## Au (Fm-3m)
r2SCAN+SOC results
V/N: 17 Å^3/atom
measured: volume = 16.88 Å³/atom (293 K, diffraction)

## Pd2AgSb (Fm-3m)
PBEsol results
V/N: 17 Å^3/atom

## Sc2Se2Te (Immm), (100) plane strained biaxially by +1%
r2SCAN+rVV10 results
computed minimum direct energy gap: 1.527 eV

## K5H4Cl (Immm)
PBEsol results
V/N: 24 Å^3/atom

## CaBi2HfO6 (R3)
MACE-MPA-0 (machine-learned potential) results
remark: without LO-TO splitting
maximum zone-center phonon frequency (no LO-TO splitting): 616 cm-1

## L12 PtPd3 (Pm-3m)
optB86b-vdW results
remark: without LO-TO splitting
maximum zone-center phonon frequency (no LO-TO splitting): 219 cm-1

## Ti3Rh (Pm-3n), at the lattice parameters of Ti3Au
PBEsol results
density of states within about 0.2 eV of the Fermi energy: 1.542 states/eV per atom

## Ba2CaZn3O3S3 (R3), (0001) plane strained biaxially by -3%
PBEsol results
computed bandgap energy: 2.7 eV

## KLaSe2 (R-3m)
LDA results
electron effective mass: 0.59 mₑ

## InAuSb2 (Cmmm)
PBEsol+D3 results
density of states within about 0.2 eV of the Fermi energy: 0.542 states/eV per atom
average vF: 7.115 10⁵ m/s

## ScRhPtZn (F-43m)
LAK results
V/N: 16 Å^3/atom

## Ru3Pt2Ni (P4/mmm), (100) biaxial strain, ε∥ = +1.5%, ε⊥ = 0
SCAN results
density of states within about 0.2 eV of the Fermi energy: 1.198 states/eV per atom

## CdGa2SnAs4 (I-42m)
MACE-MPA-0 (machine-learned potential) results
E_f: -0.2 eV per atom

## Hf3W2 (R-3m), at the lattice parameters of Ta3W2
r2SCAN results
density of states within about 0.2 eV of the Fermi energy: 0.807 states/eV per atom

## Ru5PdSi4 (P4/mmm)
SevenNet-l3i5 (machine-learned potential) results
wavenumber of the lowest-lying optical phonon at the Brillouin zone centre (negative if imaginary): 23.13 cm-1

## Ga5P3Sb2 (R3m)
PBEsol+D3(BJ) results
remark: doubtful: it includes the strain energy of another functional's geometry
E_f: -0.2 eV per atom

## In2Al2Te5S (Cm)
r2SCAN+D3(BJ) results
remark: doubtful: the cell and its end members may not have kept one structure
mixing enthalpy with respect to C2/m InAlS3 and C2/m InAlTe3: 22.62 meV per atom

## BaPdSn (P63/mmc)
MACE-MPA-0 (machine-learned potential) results
E_f: -0.7 eV per atom

## ZrRh (Pnma)
r2SCAN results
V/N: 18 Å^3/atom
measured: volume = 19.66 Å³/atom (diffraction)

## Nb4TaC2N3 (P-6m2)
HSEsol results
density of states within about 0.2 eV of the Fermi energy: 0.319 states/eV per atom

## Al4N3As (R-3m)
HSE06 results
remark: without LO-TO splitting
maximum zone-center phonon frequency (no LO-TO splitting): 793 cm-1

## MnFe2Al3 (P4/mmm)
r2SCAN results
magnetic moment: 0.6 μB per atom

## Ta3Cr (P4/mmm), (100) plane strained biaxially by +2%
LDA results
computed bandgap energy: 0.0 eV

## Zr2TiHfO8 (Imm2)
revTPSS results
computed minimum direct energy gap: 2.899 eV